DFT results

Crystal & Space group & Case & experiment & Functional & Remark & Result \\
\hline
CuPt-ordered GaP$_{0.5}$As$_{0.5}$ & No. 160 & +1% strain applied along the [11-20] axis & - & GFN1-xTB (tight binding) & - & E$_{strain}$ 0.642 meV per atom; σ (uniaxial, tension positive) 0.882 GPa \\
defect chalcopyrite CdIn$_{2}$Te$_{4}$ & - & +1.6% strain applied along the [001] axis & unstrained CdIn2Te4 (I-4): electron mass 0.15 m_e (approximate, thermoelectric power) & LDA & - & effective mass of electrons 0.08 mₑ \\
cubic Mg$_{2}$AuAg & No. 225 & (111) in-plane biaxial strain of -3% & - & revPBE & doubtful & E$_{strain}$ 16.91 meV per atom \\
monoclinic Si$_{4}$C$_{3}$Ge & No. 8 & - & - & r²SCAN & - & computed electronic band gap 0.00 eV \\
alpha-Co & - & - & - & LDA & without LO-TO splitting & top zone-centre optical mode 283 1/cm \\
trigonal ordered GaTe$_{0.25}$Se$_{0.5}$S$_{0.25}$ & No. 156 & - & - & MACE-MPA-0+D3(BJ) (machine-learned potential) & - & B$_{0}$ 31 GPa \\
Hf2W2C3 & R-3m & +1% uniaxial strain along [0001] & - & PET-OMat-S (machine-learned potential) & - & volume 12.8 Å³/atom \\
rock-salt RbCl & - & at 6 GPa & RbCl (Fm-3m) at ambient pressure: volume 35.60 Å³/atom (diffraction) & SCAN & - & volume 29.0 Å³/atom \\
VMoSi & P-62m & at 3 GPa & - & PBEsol & - & average DOS within approximately ±0.2 eV of the Fermi level 0.509 states/eV per atom \\
monoclinic Bi$_{6}$S$_{2}$Se$_{3}$Te$_{4}$ & No. 8 & - & - & PET-OMat-S+D3(BJ) (machine-learned potential) & - & formation energy -0.33 eV atom⁻¹ \\
tetragonal NaAlTe$_{2}$ & No. 140 & - & - & PBE & - & effective mass of electrons 0.28 mₑ \\
orthorhombic Ag$_{2}$CdVF$_{7}$ & No. 74 & - & - & PBE+U & - & largest single-site spin moment (m$_{max}$) 1.900 Bohr magnetons \\